Calculated properties

compound, space group, case, method, remark, average volume per atom [A^3/atom], measured
ordered HgSe0.8Te0.2, "R3m, no. 160", uniaxial strain ∥ [0001]: +1.2%, r2SCAN+D3(BJ)-ATM, -, 30.4, -
Ag2In2SeS3, "C2, no. 5", -, r²SCAN, -, 25.4, -
K2Na2HgAs2, R-3m, -, LAK, -, 33.8, -
RhPt, Pm-3m, -, PET-MAD-S 1.6 (machine-learned potential), -, 14.9, -
MoTa3, Immm, at 8 GPa, HSE06, -, 16.8, -
Hf3Si2, P4/mbm, -1% biaxial strain in the (110) plane, OFR2, -, 17.4, -
MgO2, Pa-3, -, r2SCAN+D3(BJ), -, 9.3, -
YSbV2O8, "P2, no. 3", -, HSE06, -, 15.0, -
Si2CGe, "Fmm2, no. 42", uniaxial strain ∥ [001]: -1.6%, GFN1-xTB (tight binding), -, 17.6, -
VMo, "Fd-3m, no. 227", -, r2SCAN-L, -, 14.6, -
InGaAl2Sb4, "P-4m2, no. 115", 2 GPa, r²SCAN, -, 29.6, -
MoWAl, "I4mm, no. 107", -, rev-vdW-DF2, -, 15.6, -
potassium aurate, "Cmcm, no. 63", -, r²SCAN, -, 19.1, KAuO2 (Pmmm): volume = 15.75 Å³/atom (diffraction)
CuZr2, "C2/m, no. 12", 2.5 GPa, PBEsol, -, 18.4, CuZr2 (I4/mmm) at ambient pressure: volume = 19.33 Å³/atom (diffraction)
BeZnTe2, Pmn21, +2.4% uniaxial strain along [001], PET-MAD-S 1.6+D3(BJ) (machine-learned potential), -, 25.2, -
ZrVGe, "I4/mmm, no. 139", -, PET-OMat-S (machine-learned potential), -, 17.0, -
CdAlInGeSbAs3, "P1, no. 1", -, OFR2, -, 26.5, -
CuAu-type silver indium sulfide, -, -, r²SCAN, -, 24.5, AgInS2 (R-3m): volume = 19.76 Å³/atom (diffraction)
CsRb2Ir3S6, "Cm, no. 8", -2% equibiaxial strain in (001), MS-B86bl, -, 21.4, -
Pd4SnBi, F-43m, -, r²SCAN, -, 18.4, -
YFe2S3, "P-3m1, no. 164", -, PBEsol, not the ground state, 16.5, -
Hf2Zr3NbN6, "P-62m, no. 189", -, r²SCAN, -, 11.7, -
NaBiHf2O6, "R3, no. 146", -, r2SCAN+D3(BJ)-ATM, -, 13.3, -
TiNi5P, "P4/mmm, no. 123", -, mBEEF, -, 11.4, -